Simulation summary

crystal  space group  case  functional  remark  result  lab value
MoN  P63mc  -  SevenNet-l3i5 (machine-learned potential)  without LO-TO splitting  highest zone-center phonon 644 cm-1  -
ScAl3O6  Cm  under biaxial strain of +3.6% in the (100) plane, other dimensions fixed  DFT-PBEsol  -  electron effective mass 0.46 m_e  -
GeSb2S4  R3m  -  r2SCAN+rVV10  -  density 4.527 g/cm³; mean distance to the nearest neighbour 2.640 Å; lattice constant a 3.836 Å; lattice constant c 38.39 Å; mean distance from the S site to its first shell of neighbours 2.786 Å  -
1T-PtSe2  P-3m1  -  DFT (LDA)  without LO-TO splitting  highest zone-center phonon 218 cm-1  -
ScNi5  P6/mmm  ε_[0001] = -0.8%, uniaxial  DFT-PBE  -  magnetic moment 0.3 μB/atom  -
Zr4InAlN2  P-6m2  -  PET-OMAD-S (machine-learned potential)  without LO-TO splitting  highest zone-center phonon 532 cm-1  -
Au3Sn  P-6m2  -  DFT (LDA)  -  elastic constant C44 -9.92 GPa  -
ScInGaN3  P3m1  biaxial ε_∥ = -2.4%, (10-10) plane  DFT-PBE  doubtful  electron effective mass 0.18 m_e  -
GeSi3C4  R3m  -  optB88-vdW  doubtful: it relaxed to a cell whose proportions differ from the given one's by over 8%  formation energy 0.6 eV/atom  -
IrCu  P-6m2  ε_[1-100] = -0.75%, uniaxial  DFT-PBEsol  -  density of states within about 0.2 eV of the Fermi level 1.178 states/eV per atom; mean Fermi velocity 3.035 10⁵ m/s; energy relative to the unstrained cell 0.761 meV/atom; uniaxial stress, positive in tension -2.556 GPa  -
rhombohedral BaTiO3  R3m  biaxial ε_∥ = +1.5%, (0001) plane  DFT-PBEsol  -  volume 13 Å³/atom  unstrained BaTiO3 (R3m): volume = 12.83 Å³/atom (diffraction)
rock-salt YSb  Fm-3m  -  PET-OMat-S (machine-learned potential)  -  bulk modulus 59 GPa  bulk modulus = 58 GPa (synchrotron powder X-ray diffraction under pressure)
ZrTiN2  R-3m  -  RPBE  -  density of states within about 0.2 eV of the Fermi level 0.408 states/eV per atom; mean Fermi velocity 6.579 10⁵ m/s  -
Hg4ZnSe5  R3m  +2% uniaxial strain along [0001]  Stillinger-Weber (force field)  -  energy relative to the unstrained cell 2.022 meV/atom; uniaxial stress, positive in tension 1.224 GPa  -
Cu2InGaSe4  I-4  biaxial ε_∥ = +2%, (001) plane  DFT (LDA)  -  energy relative to the unstrained cell 4.014 meV/atom; mean in-plane stress, positive in tension 1.407 GPa  -
InGaSe2  P4/mmm  -  RPBE  -  lowest optical phonon at the zone centre (negative if imaginary) 49.02 cm⁻¹  -